PBEsol predicts that Sc₂Pt₃Si₂ (#55) has a mean atomic volume of 15.8 Å^3/atom. Experiment gives it a volume of 15.87 Å³/atom (298 K, diffraction).
r²SCAN predicts that L10 CoPt (P4/mmm) has a mean atomic volume of 13.3 Å^3/atom. When it is measured, the volume is 13.34 Å³/atom (diffraction).
r²SCAN gives FeAs₂ (#140) (no spin) a mean atomic volume of 14.3 Å^3/atom. In the lab, FeAs2 (Pnnm) shows a volume of 15.24 Å³/atom (diffraction).
r²SCAN+rVV10 gives ThGe (#225) a mean atomic volume of 28.0 Å^3/atom. In the lab, it shows a volume of 27.72 Å³/atom (diffraction).